1. HgSiSb2 in R3m, 1.5 GPa: LDA volume per atom 29.2 A^3/atom
2. TaMo3S5Te3 in Pm, uniaxial strain ∥ [100]: +2.4%, transverse dimensions constant: r2SCAN+D3(BJ) DOS near EF (about ±0.4 eV) 0.288 states/eV per atom
3. ordered Na0.5Li0.5NbO3 in R3: HSE06@PBE calculated energy gap 5.13 eV
4. ordered Cd0.5Zn0.5S0.5Se0.5 in P-6m2, fixed PbZnSSe cell: HSE06 calculated energy gap 0.34 eV [experimental value: Cd0.5Zn0.5S0.5Se0.5 (wurtzite, P63mc): band gap = 2.45 eV (film, 300 K, optical transmission)]
5. Cd2HgTe3 in C222, (001) plane strained biaxially by +2%: Stillinger-Weber (force field) E(ε) − E(0) 4.721 meV atom⁻¹, ⟨σ∥⟩ (tension positive) 1.099 GPa
6. Mg2Cu3O5 in I-4m2: TPSS magnetic moment per atom 0.15 μB/atom
7. Mg2MnSe3 in C2/m, (100) plane strained biaxially by +2%: PET-OMat-S (machine-learned potential) E(ε) − E(0) 6.409 meV atom⁻¹, ⟨σ∥⟩ (tension positive) 2.432 GPa
8. ordered Hf0.5Zr0.5SnSe4, 2D slab, both in-plane lattice constants changed by -1.5%: revPBE work function Φ 5.45 eV
9. ordered Si0.125Ge0.875 in P3m1: PBE ρ_calc 4.753 g/cm^3, mean nearest-neighbour distance 2.465 Å, lattice parameter along the a axis 4.040 Å, lattice parameter c 13.26 Å, avg. NN distance at the Si site (4 neighbors) 2.452 Å
10. Ti2PN in P4/mmm, 12 GPa: PBE (V − V0)/V0 -5.938 %
11. zinc(II) oxide in P42/mnm: rigid-ion Morse (force field) incompressibility 138 GPa [experimental value: ZnO (P63mc): bulk modulus = 139.4 GPa (adiabatic)]
12. paraelectric hexagonal YGaO3, 3 GPa: PBEsol volume per atom 12.1 A^3/atom